Crystal, Symmetry, Case, experimental value, Functional, Remark, Result
AlGaAsSb, R3m, "(11-20) slab, film thickness 10.5 Å", -, DFT-PBEsol, -, E_vac − E_CBM 4.36 eV
Zr4PbSnBa2O12, Amm2, -, -, hybrid DFT (HSE06), doubtful: it includes the strain energy of another functional's geometry, formation energy referenced to the Pmm2 phases of BaPbZr2O6 and BaSnZr2O6 -5.311 meV atom⁻¹
Bi2LaO4Cl, P4/mmm, -, "Bi2LaO4Cl (P21/c): band gap = 2.79 eV (powder, optical absorption edge)", HSE06@PBE, -, calculated widest band gap in the vicinity of the Fermi level 2.199 eV; calculated E_LUMO − E_HOMO 2.199 eV
WFeCo2P2, Pmn21, "(100) surface, 3.6 Å film", -, DFT-PBEsol, -, surface energy γ 2.51 J m-2
W2Nb2S5TeSe2, Pm, -, -, PET-OMat-S (machine-learned potential), doubtful: it includes the strain energy of another functional's geometry, formation energy referenced to the Pm phases of Nb2W2S5Se3 and Nb2W2S5Te3 0.468 meV atom⁻¹
rutile-type silica, -, "(001) slab, film thickness 6.7 Å", SiO2 (phase not stated): mean surface energy = 0.287 J/m² (surface free energy in vacuo), BKS (force field), -, surface energy γ 4.41 J m-2
Ga2AlSb3, C2221, "(110) surface, 11.6 Å film", -, DFT-PBEsol, -, surface energy γ 0.82 J m-2
CsRbTl2BrCl5, Imm2, -, -, DFT-PBEsol, doubtful: the cell and its end members may not have kept one structure, formation energy referenced to the I4mm phases of Cs2Tl2BrCl5 and Rb2Tl2BrCl5 0.064 meV atom⁻¹
PbSi5, P3m1, "gallium substituting for lead, substitution level 1/4", -, DFT (r2SCAN), doubtful, energy of substitution -1.33 eV
Mo3WS8, Cm, -, -, r2SCAN+D3(BJ), -, mean atomic volume 17.9 Å3/atom
zinc blende tin carbide, F-43m, "(110) slab, 7.1 Å layer with hydrogen surface passivation", -, DFT (r2SCAN), -, valence band maximum below the vacuum level 4.71 eV
FeB-type TiSi, Pnma, "neutral C interstitial, 32-atom cell, Ti-rich", -, DFT-PBEsol, -, E_f 1.60 eV
hafnium germanate (HfGeO4), Cmmm, "(100) slab, film thickness 9.7 Å", -, DFT (LDA), -, mean nearest-neighbor separation 1.890 Å; distance between the top and bottom atomic planes of the slab 9.054 Å; min. internuclear distance 1.788 Å
Ga5AlN4P2, P3m1, -, -, PET-MAD-S 1.6 (machine-learned potential), -, E_f -0.49 eV atom⁻¹
Ga2InAlSb4, Pm, -, -, mBJ, -, conduction-band effective mass 0.04 m_e
Sn4CuAu3, C2/m, "(100) slab, film thickness 10.8 Å", -, PBE+D3, -, work function φ 4.61 eV
RuAl2, Fm-3m, "(110) slab, film thickness 10.2 Å", -, optB88-vdW, doubtful: it includes the strain energy of another functional's geometry, surface energy γ 1.58 J m-2
NbTaLu2O8, P2, "phosphorus substituting for oxygen (site 2 of 4), substitution level 1/16", -, DFT-PBE, doubtful, energy of substitution 6.89 eV
Zn2SSe, P3m1, "(11-20) slab, film thickness 3.9 Å", -, r2SCAN+D3(BJ), -, E_vac − E_CBM 2.96 eV
2H-WSSe, -, "free-standing 2D crystal, N = 3 layers", -, HSE06@PBE, doubtful, E_vac − E_CBM 2.99 eV
V3CN2, P-3m1, "neutral vacancy on the carbon sublattice, 24 atoms per supercell", -, DFT-PBE, -, D(E) averaged from about 0.4 eV below to about 0.4 eV above EF 0.750 states/eV per atom
PtTe2, P-3m1, "(10-10) surface, 3.5 Å film", "PtTe2 (1T monolayer, P-3m1): band gap = 0.51 eV (monolayer, film, scanning tunneling spectroscopy)", WC, -, calculated min. direct gap 1.135 eV
TiHfSi2, Pmc21, "(110) slab, film thickness 9.0 Å", -, PW91, doubtful: it includes the strain energy of another functional's geometry, surface energy γ 2.12 J m-2
HfPtS2Se2, Pm, -, -, DFT (LDA), doubtful, mh* (harmonic average over directions) 0.664 m_e